First-principles data

Calculations on stannite Cu2CdGeSe4 (I-42m) (-2% biaxial strain in the (001) plane) with PBEsol+D3(BJ) yield a volume of 21.7 Å³/atom.
Calculations on BiNbO₄ (bismuth orthoniobate) (Cmc2₁, #36) ((001) in-plane biaxial strain of -0.75%) with DFT-PBEsol yield a volume of 13.6 Å³/atom. Experiment gives unstrained BiNbO4 (P-1) a volume of 13.55 Å³/atom (diffraction).
With r2SCAN+D3(BJ), we obtain for C₁₂H₁₀CuN₁₂ (P-1, #2) ((001) in-plane biaxial strain of -0.75%) a volume of 10.3 Å³/atom. In the lab, unstrained C12H10CuN12 (P-1) shows a volume of 10.92 Å³/atom (293 K, diffraction).
Calculations on ordered Sn₀.₂Ge₀.₈Se (Immm, #71) with DFT-PBEsol yield a volume of 22.5 Å³/atom.
Calculations on WZ indium monoarsenide with optB88-vdW yield a volume of 29.5 Å³/atom. Experiment gives InAs (F-43m) a volume of 27.79 Å³/atom (diffraction).
Calculations on TiNi2Al (P4/mmm) with DFT-r2SCAN yield a volume of 12.7 Å³/atom.
Calculations on Hg₂Cd₄S₃Se₃ (P3m1, #156) (2 GPa) with DFT-HSE06 yield a volume of 26.5 Å³/atom.
Calculations on MgCdSc3Ag (I4/mmm) with DFT-HSE06 yield a volume of 21.7 Å³/atom.